Calculated properties

According to r2SCAN meta-GGA, SSiTh2 [R-3m] has a formation energy of -1.43 eV/atom.
At the rev-vdW-DF2 level, Cl3SrTl [Cmcm] shows a volume of 30.8 Å³/atom.
According to Boltzmann equation in r²SCAN, with Ba's mass set to 45, Ba3Cr2S6 [R-3c] (temperature: 300, mass of: Ba, mass: 45.0) (remark: without scattering by spins) has a mean lattice thermal conductivity at 300 K by the Boltzmann equation in r2SCAN, with one element's mass changed of 2.62 W/(m K), a lattice thermal conductivity in its best direction at 300 K by the Boltzmann equation in r2SCAN, with one element's mass changed of 3.21 W/(m K), a lattice thermal conductivity in its worst direction at 300 K by the Boltzmann equation in r2SCAN, with one element's mass changed of 2.33 W/(m K), a ratio of the best direction's lattice thermal conductivity to the worst's at 300 K by the Boltzmann equation in r2SCAN, with one element's mass changed of 1.38, a mean lattice thermal conductivity with one isotope of each element at 300 K by the Boltzmann equation in r2SCAN, with one element's mass changed of 2.64 W/(m K) and a lattice thermal conductivity along a at 300 K by the Boltzmann equation in r2SCAN, with one element's mass changed of 2.33 W/(m K).
According to r2SCAN meta-GGA, AlGa7P8 [F-43m] has an electronic permittivity by r2SCAN of 9.11.
According to r2SCAN meta-GGA, O4RhSr2 [I4/mmm] (remark: the magnetic order is undecided) has a largest atomic moment of 0.60 μB, a magnetisation of 0.14 T, a size of the spin polarisation at Fermi level of 91 % and a lead of parallel spins over the best other order of 0.0 meV per magnetic atom.
At the r2SCAN meta-GGA level, Ba2LiSn6 [P-3m1] shows a bulk modulus of 35 GPa.
At the r2SCAN meta-GGA level, HoFeO3 [Pnma] shows a volume of 11.1 Å³/atom. In experiments on it, the volume is 11.22 Å³/atom (diffraction).
According to evGW0, GaS6Sc3 [R3] has a computed band gap of 2.67 eV.
According to r²SCAN with spin-orbit coupling, orthorhombic FeSi2 (temperature: 600, doping: 19) has a conductivity mass with 10¹⁹ electrons per cm³ at 600 K of 4.44 mₑ, a peak power factor with electrons at 600 K for 10 fs of 31.1 μW/(cm K²), a peak power factor with electrons at 600 K for 10 fs along the best axis of 45.7 μW/(cm K²), a conductivity mass with 10¹⁹ holes per cm³ at 600 K of 1.06 mₑ, a peak power factor with holes at 600 K for 10 fs of 22.1 μW/(cm K²) and a peak power factor with holes at 600 K for 10 fs along the best axis of 30.1 μW/(cm K²).
According to r2SCAN meta-GGA, BeLi2S4Si [Pc] has a bulk modulus of 53 GPa.
According to HSE06 hybrid DFT, Na2GeO3 [Cmc21] has a lattice thermal conductivity along a at 300 K by the Boltzmann equation in HSE06 of 4.06 W/(m K), a lattice thermal conductivity along b at 300 K by the Boltzmann equation in HSE06 of 4.23 W/(m K), a lattice thermal conductivity along c at 300 K by the Boltzmann equation in HSE06 of 5.16 W/(m K), a free path beyond which half of the heat is carried at 300 K by the Boltzmann equation in HSE06 of 23.4 nm, a mean lattice thermal conductivity with one isotope of each element at 300 K by the Boltzmann equation in HSE06 of 4.51 W/(m K) and a share of the heat-carrying phonons' scattering that is by four-phonon collisions at 300 K by the Boltzmann equation in HSE06 of 11.5 %.
At the Meep, on r²SCAN with the gap of HSE06 level, Cu2O2Tl [Imma] shows a wire-grid extinction ratio at 365 nm of 13.0 dB and a wire-grid transmittance at 365 nm of 77 %.
According to Eliashberg theory (on r²SCAN's linear response, with PBEsol's spin-orbit correction), Hf2N [Pnnm] has a product of λ and the phonons' mean square energy in r2SCAN, with any correction for spin-orbit coupling of 445 meV² and a logarithmic mean energy of the phonons that couple in r2SCAN, with any correction for spin-orbit coupling of 21.8 meV.
According to r2SCAN meta-GGA, Cr3S2Te2 [C2/m] has a largest atomic moment of 3.27 μB, a magnetisation of 0.77 T, a size of the spin polarisation at Fermi level of 100 % and a lead of parallel spins over the best other order of 14 meV per magnetic atom.
According to HSE06, on the structure from r²SCAN+U, of the electrons alone, at long wavelengths, C2CaNiO6 [R-3] has a birefringence of 0.207 and a refractive index of 1.704.
At the r²SCAN+rVV10 level, Ga10La3Ni [Immm] shows a net magnetic moment of 0.00 μB/atom.
According to r2SCAN meta-GGA, Rb2SiAs2 [Ibam] has a lattice thermal conductivity along a at 300 K by the Boltzmann equation in r2SCAN of 0.80 W/(m K), a lattice thermal conductivity along b at 300 K by the Boltzmann equation in r2SCAN of 0.66 W/(m K), a lattice thermal conductivity along c at 300 K by the Boltzmann equation in r2SCAN of 2.44 W/(m K), a free path beyond which half of the heat is carried at 300 K by the Boltzmann equation in r2SCAN of 16.0 nm, a mean lattice thermal conductivity with one isotope of each element at 300 K by the Boltzmann equation in r2SCAN of 1.31 W/(m K) and a share of the heat-carrying phonons' scattering that is by four-phonon collisions at 300 K by the Boltzmann equation in r2SCAN of 10.4 %.
According to r2SCAN meta-GGA, FeAs2S4 [Pnma] has a shear modulus of 18 GPa and a Young's modulus of 44 GPa.
At the r2SCAN meta-GGA level, Ga16Hf6Rh7 [Fm-3m] shows a volume of 15.8 Å³/atom.
According to MPB, on r²SCAN with the gap of HSE06, FO7Ta3 [Cmmm] has a least pitch of two waveguides at 633 nm of 813 nm.
At the r2SCAN meta-GGA level, the (110) surface of Cd3Ga2Ge3O12 [Ia-3d] shows an ionization energy of 6.79 eV.
At the Boltzmann equation in r²SCAN level, MgP2Sn [I-42d] shows a share of the lattice thermal conductivity that is tunnelling between modes at 300 K by the Boltzmann equation in r2SCAN of 0.66 %, a ratio of the best direction's lattice thermal conductivity to the worst's at 300 K by the Boltzmann equation in r2SCAN of 1.16, a lattice thermal conductivity in its worst direction at 300 K by the Boltzmann equation in r2SCAN of 18.48 W/(m K), a mean width of the phonons, as a share of their frequency, at 300 K by the Boltzmann equation in r2SCAN of 0.72 % and a mean lattice thermal conductivity at 300 K by the Boltzmann equation in r2SCAN of 19.50 W/(m K).
At the the Boltzmann equation for a metal (r²SCAN, scaled by Ziman's formula, with PBEsol's spin-orbit correction) level, Bi5CaTh4 [Immm] shows a phonon-limited resistivity at 77 K by Ziman's formula in r2SCAN, with any correction for spin-orbit coupling of 11.87 μΩ cm.
According to strained cells' levels (r²SCAN, without spin-orbit coupling), AuK2P [Cmcm] has an electrons' deformation potential of 1.7 eV.
At the HSE06 hybrid DFT level, CuSrTe3Y [Cmcm] shows a computed least direct gap of 1.52 eV.
At the HSE06 hybrid DFT level, BiSSbTe2 [R3m] shows a computed least direct gap of 0.83 eV.
According to r2SCAN meta-GGA, Sr2Al2O5 [Pbca] has a density of 4.18 g/cm³, an energy above competing phases of 18 meV/atom and a cohesive energy of 6.02 eV/atom.
At the r²SCAN+rVV10 level, Li2Tl2GeTe4 [C222] shows a bulk modulus of 15 GPa.
At the HSE06 hybrid DFT level, Ag2BaS4Si [I-42m] shows a complexity factor of the electrons in HSE06 of 1, an electron mass in HSE06, in the lightest direction of 0.23 mₑ, an electron mass in HSE06, in the heaviest direction of 0.37 mₑ, a least vertical distance from the electrons' band to the next, near its edge, in HSE06 of 1.53 eV, an assured complexity factor of the electrons in HSE06 of 1 and an assured density-of-states mass of the electrons in HSE06 of 0.26 mₑ.
According to r2SCAN meta-GGA, the CaGe2Mn2(105) surface [I4/mmm] has a work function of 3.59 eV.
At the PBEsol, with the gap widened to HSE06's level, CdP2Si [I-42d] shows an electronic permittivity with the gap widened to HSE06's of 9.5 and a static permittivity with the gap widened to HSE06's of 12.0.
At the r²SCAN, with independent particles level, Co5Ti3 [Cmmm] shows a film's extinction coefficient k at 193 nm of 2.19, a film's refractive index n at 193 nm of 0.88 and a thickness for an optical density of 3 at 193 nm of 52 nm.